First-principles data

When TaSiC₂ in P3m1 is calculated with LAK, the mean density of states in a window of roughly ±0.2 eV centred on E_F is 0.431 states/eV per atom and the Fermi-surface average of v_F is 3.415 10⁵ m/s.
We ran PET-OMAD-S+D3(BJ) (machine-learned potential) on 21R-SiC (+1.5% biaxial strain in the (11-20) plane) and found that its volume per atom is 10.4 Å3/atom. Measurements on unstrained SiC (P3m1) find a volume of 10.34 Å³/atom (diffraction).
We ran r2SCAN on MnFe₂F₉ in C2/m and found that its magnetization M is 1.17 Bohr magnetons per atom.
We ran r2SCAN on MgZn2Te3 in P3m1 (-0.8% biaxial strain in the (11-20) plane) and found that its theoretical band-gap energy is 1.83 eV.
We ran LDA (VWN) on Heusler Cu₂CoSn (at 8 GPa) and found that its mean density of states in a window of roughly ±0.2 eV centred on E_F is 0.768 states/eV per atom, its Fermi-surface average of v_F is 4.196 10⁵ m/s, its spin polarization around the Fermi energy is -25.48 % and its maximum local spin moment is 0.444 Bohr magnetons.
We ran PET-OMat-S+D3(BJ) (machine-learned potential) on Al₂SeS in P-6m2 and found that its isotropic shear modulus μ (Hill approximation) is 18.87 GPa, its isotropic Young's modulus in the Voigt–Reuss–Hill (VRH) scheme is 47.34 GPa, its elastic stiffness c11 is 98.03 GPa, its elastic stiffness c12 is 29.64 GPa, its elastic stiffness c13 is 11.10 GPa and its elastic stiffness c33 is 34.07 GPa.
When LaCuGe in P6₃/mmc is calculated with PBEsol (remark: doubtful), the mean density of states in a window of roughly ±0.2 eV centred on E_F is 0.268 states/eV per atom.
When HfZrTi₂O₈ in C222 (-1.5% biaxial strain in the (001) plane) is calculated with PBEsol, the cell parameter a is 5.409 Å, the unit-cell parameter b is 9.934 Å, the cell length c is 5.589 Å, the ρ_calc is 5.457 g cm⁻³, the nearest-neighbor distance averaged over all atoms is 1.971 Å and the shortest Ti nearest-neighbour distance is 1.953 Å.
We ran PBEsol on ScBa2Cu3O7 in Pmmm (at 4 GPa) and found that its volume per atom is 12.1 Å3/atom.
When NaMoS₃ in Pm-3m (at 3 GPa) is calculated with LDA, the theoretical band-gap energy is 0.00 eV.
We ran MACE-MPA-0 (machine-learned potential) on Ba2Mn2Sb2O in P63/mmc (+2% biaxial strain in the (0001) plane) and found that its volume per atom is 29.5 Å3/atom. As measured, unstrained Ba2Mn2Sb2O (P63/mmc) has a volume of 27.50 Å³/atom (diffraction).
We ran PBE on Sn₃HfF₁₀ in Pmmm (at 6 GPa) and found that its cell parameter a is 3.707 Å, its unit-cell parameter b is 6.646 Å, its cell length c is 7.445 Å, its ρ_calc is 6.561 g cm⁻³, its nearest-neighbor distance averaged over all atoms is 2.294 Å and its shortest Hf nearest-neighbour distance is 2.058 Å.
We ran PBEsol on quartz (SiO₂) in P3₂21 (-0.8% biaxial strain in the (0001) plane) and found that its volume per atom is 11.9 Å3/atom. Experimentally, unstrained SiO2 (P3121) has a volume of 12.58 Å³/atom (diffraction).
When Mg₂LaTaO₆ in C2/m is calculated with HSE06@PBE, the theoretical band-gap energy is 4.76 eV.
When HfSiO₄ in Cmmm is calculated with PBEsol, the theoretical lowest direct bandgap is 1.795 eV.
We ran vdW-DF-C09 on Bh-ordered CoPt (at 6 GPa) and found that its mean density of states in a window of roughly ±0.2 eV centred on E_F is 0.973 states/eV per atom, its Fermi-surface average of v_F is 3.693 10⁵ m/s, its spin polarization around the Fermi energy is -63.72 % and its maximum local spin moment is 1.828 Bohr magnetons. As measured, CoPt (P4/mmm) has an ordered moment of 1.7 μB (for Co, on a powder).
When HfV₄N₅ in Immm is calculated with MACE-MPA-0 (machine-learned potential), the volume per atom is 9.4 Å3/atom.
We ran r2SCAN on Bi2FeAlO6 in R3 (+2% biaxial strain in the (0001) plane) (remark: not the ground state; doubtful: two programs disagree under PBEsol) and found that its electron band mass is 2.53 m_e.
When Ge₄Se₃Te in Pm (-1.2% biaxial strain in the (001) plane) is calculated with LDA (remark: doubtful: it relaxed to a cell whose proportions differ from the given one's by over 8%), the volume per atom is 22.2 Å3/atom.
We ran PW91 on MoSn3S8 in R-3m and found that its mean density of states in a window of roughly ±0.4 eV centred on E_F is 0.487 states/eV per atom, its isotropic shear modulus μ (Hill approximation) is 20.65 GPa, its isotropic Young's modulus in the Voigt–Reuss–Hill (VRH) scheme is 51.44 GPa, its elastic stiffness c11 is 54.11 GPa, its elastic stiffness c12 is 19.33 GPa and its elastic stiffness c13 is 18.09 GPa.
When Ge3Sn3N8 in R3 is calculated with HSE06@PBE, the theoretical band-gap energy is 1.44 eV.
We ran LAK on CdMg4S4Te in R3m (+2% biaxial strain in the (0001) plane) and found that its theoretical band-gap energy is 1.46 eV.
We ran r2SCAN on Al₄C₂Sn in R3m and found that its Fermi-level density of states is 0.205 states/eV per atom.
When tetragonal BaTiO3 in P4mm (-1% uniaxial strain along [100]) is calculated with GW (G₀W₀@PBE), the theoretical lowest direct bandgap is 3.762 eV. Measurements on unstrained BaTiO3 (P4mm) find a smallest direct gap of 3.05 eV (298 K, optical absorption).